Calculations on monoclinic SrAg2SiSe2S2 (space group C2) with r²SCAN yield a cell volume per atom of 23.6 Å³ per atom.
Calculations on TaCo2Zn (space group Fm-3m) with r²SCAN yield a cell volume per atom of 12.9 Å³ per atom.
With r²SCAN+rVV10, we obtain for trigonal RbTlSe (space group P3m1) a cell volume per atom of 36.1 Å³ per atom.
With r²SCAN+rVV10, we obtain for triclinic C26H36N2O4 (space group P-1) a cell volume per atom of 8.2 Å³ per atom.
Calculations on PtRhS4 (space group C2/m) with r²SCAN+rVV10 yield a cell volume per atom of 17.2 Å³ per atom.
Calculations on monoclinic LaCuAl (space group P21/c) with r²SCAN yield a cell volume per atom of 22.0 Å³ per atom.
With r²SCAN, we obtain for monoclinic La3Pt3Ga (space group C2/m) a cell volume per atom of 24.1 Å³ per atom.
With r²SCAN+rVV10, we obtain for monoclinic CsAg2AuTe2 (space group C2/m) a cell volume per atom of 29.7 Å³ per atom.
With r²SCAN+rVV10, we obtain for trigonal RbLaZnBr6 (space group P-31c) a cell volume per atom of 36.3 Å³ per atom.
With r²SCAN, we obtain for monoclinic YPdZn (space group C2/m) a cell volume per atom of 19.5 Å³ per atom.
Calculations on orthorhombic BaMnO2Cl (space group Cmcm) with r²SCAN+U yield a cell volume per atom of 20.7 Å³ per atom.
Calculations on Sr3Pd2Pt7 (space group R-3m) with r²SCAN yield a cell volume per atom of 19.2 Å³ per atom.
Calculations on triclinic HgGa2TeSe3 (space group P1) with r²SCAN+rVV10 yield a cell volume per atom of 27.1 Å³ per atom.
Calculations on orthorhombic TaNb2W3Mo6 (space group Immm) with r²SCAN yield a cell volume per atom of 16.2 Å³ per atom.
Calculations on orthorhombic LaPrZr2O7 (space group Imma) with r²SCAN yield a cell volume per atom of 14.3 Å³ per atom.
With r²SCAN+rVV10, we obtain for orthorhombic antiperovskite Sr3SiO a cell volume per atom of 25.3 Å³ per atom. In the lab, it shows a volume of 25.54 Å³/atom (diffraction).